orthorhombic CoFeHf (Imma, no. 74), (103) surface plane
functional: DFT-r2SCAN
electron work function: 4.18 eV

Ti2ZnO (P63/mmc), (10-12) surface
functional: DFT-r2SCAN
electron work function: 3.50 eV

BaRhPdBi2 (P21/m), (013) surface
functional: r²SCAN+rVV10
electron work function: 3.68 eV

2H-niobium(IV) selenide, (0001) surface plane
functional: optB88-vdW
electron work function: 5.83 eV
experimental value: NbSe2 (P63/mmc): work function = 5.9 eV

tetragonal Pt₃Nb (I4/mmm, no. 139), (114) surface plane
functional: DFT-r2SCAN
electron work function: 4.89 eV

trigonal Ir₂CaP₂ (P3₂21, no. 154), (202̄1) surface plane
functional: DFT-r2SCAN
electron work function: 4.28 eV

hexagonal AlPt₆Si₂ (P6̄2m, no. 189), (101̄0) surface plane
functional: DFT-r2SCAN
electron work function: 5.17 eV

tetragonal ordered TaRu₂Sn₀.₅Ge₀.₅ (P4/mmm, no. 123), (113) surface plane
functional: DFT-r2SCAN
electron work function: 4.21 eV

hexagonal In₃Au₂ (P6₃/mmc, no. 194), (101̄0) surface plane
functional: DFT-r2SCAN
electron work function: 4.04 eV

monoclinic Ti₅O₇ (C2/m, no. 12), (401) surface plane
functional: DFT-r2SCAN
electron work function: 2.75 eV

hexagonal SnZr₄C₃ (P6₃/mmc, no. 194), (101̄0) surface plane
functional: DFT-r2SCAN
electron work function: 3.59 eV

NiIrAs2Se2 (Pc), (010) surface
functional: DFT-r2SCAN
electron work function: 4.96 eV

hexagonal Zr₂CN (P6₃/mmc, no. 194), (101̄0) surface plane
functional: DFT-r2SCAN
electron work function: 3.62 eV

tetragonal Re₄V₃Nb (I4/mmm, no. 139), (101) surface plane
functional: DFT-r2SCAN
electron work function: 4.06 eV

trigonal MnCoTe₂ (P3̄m1, no. 164), (011̄2) surface plane
functional: DFT-r2SCAN
electron work function: 4.58 eV

rhombohedral VZr₂CrN₄ (R3̄m, no. 166), (011̄8) surface plane
functional: DFT-r2SCAN
electron work function: 2.78 eV

orthorhombic Al₆Fe₅Mn (Cmmm, no. 65), (132) surface plane
functional: DFT-r2SCAN
electron work function: 4.70 eV

rhombohedral FeTcTi₂ (R3̄m, no. 166), (112̄0) surface plane
functional: DFT-r2SCAN
electron work function: 4.52 eV

tetragonal AlCo₅Zr₂B₂ (P4/mbm, no. 127), (111) surface plane
functional: DFT-r2SCAN
electron work function: 3.93 eV

trigonal Au₁₄Ba₁₃As₁₄ (P3̄, no. 147), (112̄1) surface plane
functional: DFT-r2SCAN
electron work function: 3.51 eV

orthorhombic CoMnTi (Cmcm, no. 63), (010) surface plane
functional: DFT-r2SCAN
electron work function: 3.96 eV

rhombohedral distrontium nitride (Sr₂N) (R3̄m, no. 166), (011̄8) surface plane
functional: r²SCAN+rVV10
electron work function: 2.68 eV

cubic SnPd₆Y (Fm3̄m, no. 225), (110) surface plane
functional: DFT-PBEsol
electron work function: 4.20 eV

tetragonal GaCoSc₂ (P4/mmm, no. 123), (103) surface plane
functional: DFT-r2SCAN
electron work function: 3.65 eV